When hexagonal Ag3Li3Ga2 [P-6m2] is calculated with DFT (PBEsol), the formation energy is -0.2 eV/atom. In the lab, Fe3Pt (Pm-3m) shows a volume of 12.97 Å³/atom (diffraction). We ran MACE-MPA-0 (machine-learned potential) on L12 Fe3Pt [Pm-3m] and found that its volume is 13 Å³/atom. When orthorhombic SnSi3O8 [Cmmm] (+1.2% strain applied along the [100] axis) is calculated with SCAN, the computed smallest direct gap is 4.226 eV. We ran PBE+U on tetragonal K2Fe2Zn4O7 [P4_2/mnm] and found that its lattice constant a is 11.01 Å and its lattice constant c is 3.402 Å.